cubic BAs (F-43m, no. 216), +2.25% shear strain between [110] and [001]
functional: GW (G₀W₀@PBE)
calculated lowest direct bandgap: 3.811 eV
expt.: unstrained BAs (zinc blende, F-43m): smallest direct gap = 4.12 eV (300 K, spectroscopic ellipsometry)

monoclinic ZrO2 (P2_1/c, no. 14), +1.6% biaxial strain in the (100) plane
functional: HSE06@PBE
calculated lowest direct bandgap: 5.629 eV
expt.: unstrained ZrO2 (monoclinic, P21/c): smallest direct gap = 5.3 eV (electron energy loss spectroscopy)

Ga2S2Te (I41md), at 1 GPa
functional: HSE06@PBE
calculated lowest direct bandgap: 2.948 eV

MgGeN2 (P3m1, no. 156), on the lattice of MgSiN2
functional: HSE06
calculated lowest direct bandgap: 1.945 eV
expt.: MgGeN2 (Pna21): band gap = 4.28 eV (film, optical transmittance)

hexagonal Y2O3 (P-3m1, no. 164), at 3 GPa
functional: PBEsol
calculated lowest direct bandgap: 4.419 eV
expt.: Y2O3 (Ia-3) at ambient pressure: band gap = 5.6 eV (approximate)

LuCl3 (P6_3/m, no. 176), on the lattice of LaCl3
functional: HSE03
calculated lowest direct bandgap: 5.692 eV

KYHf2S6 (Amm2, no. 38)
functional: PBEsol
calculated lowest direct bandgap: 1.237 eV

InGaO3 (R-3), +1% biaxial strain in the (0001) plane
functional: GLLB-SC
calculated lowest direct bandgap: 3.738 eV
expt.: unstrained InGaO3 (β-Ga2O3 type, C2/m): band gap = 3.3 eV (approximate)

wurtzite CdS (P63mc)
functional: PBEsol
calculated lowest direct bandgap: 1.082 eV
expt.: band gap = 2.5 eV (wurtzite)

PbSbAsO6 (P312)
functional: LDA
calculated lowest direct bandgap: 2.321 eV

2H-SiC (P63mc), started as wurtzite
functional: r2SCAN
calculated lowest direct bandgap: 4.424 eV
expt.: SiC (3C, F-43m): smallest direct gap = 6.0 eV (298 K)

KScSn2O6 (P4/mmm, no. 123), at 12 GPa
functional: AM05
calculated lowest direct bandgap: 2.673 eV

Hf4SO7 (P1, no. 1), +2% uniaxial strain along [010], other dimensions held
functional: HSE06@PBE
calculated lowest direct bandgap: 4.815 eV

HfSSe (P3m1)
functional: GW (G₀W₀@PBE)
calculated lowest direct bandgap: 2.388 eV

WMoTe4 (P-6m2), at 4.5 GPa
functional: LDA
calculated lowest direct bandgap: 0.875 eV

ordered SnS1.5Se0.5 (Cm, no. 8), +0.75% biaxial strain in the (100) plane
functional: HSE06@PBE
calculated lowest direct bandgap: 1.864 eV

ordered Ge0.625Si0.375 (P3m1, no. 156)
functional: HSE03
calculated lowest direct bandgap: 0.809 eV

ordered Hf0.75Zr0.25O2 (P1, no. 1), +1.5% biaxial strain in the (001) plane, other dimensions held
functional: PBEsol
calculated lowest direct bandgap: 4.265 eV

In3P2As (Pmm2, no. 25), +1% biaxial strain in the (001) plane
functional: PBE0
calculated lowest direct bandgap: 1.550 eV

1T-HfS2 (P-3m1), -1% uniaxial strain along [1-100]
functional: GW (G₀W₀@PBEsol)
calculated lowest direct bandgap: 2.652 eV

α-Si3N4 (P31c), +0.75% biaxial strain in the (0001) plane
functional: HSE06@PBE
calculated lowest direct bandgap: 6.011 eV
expt.: unstrained Si3N4 (P31c): optical gap = 5.6 eV (powder, diffuse reflectance edge)

TiSi4C5 (P3m1, no. 156)
functional: PBEsol
calculated lowest direct bandgap: 1.536 eV

ordered Ge0.25Si0.75O2 (C2/m, no. 12)
functional: HSE06@PBE
calculated lowest direct bandgap: 5.542 eV

ilmenite-type LiAsO3 (R-3, no. 148), +1.6% biaxial strain in the (0001) plane
functional: LDA
calculated lowest direct bandgap: 3.420 eV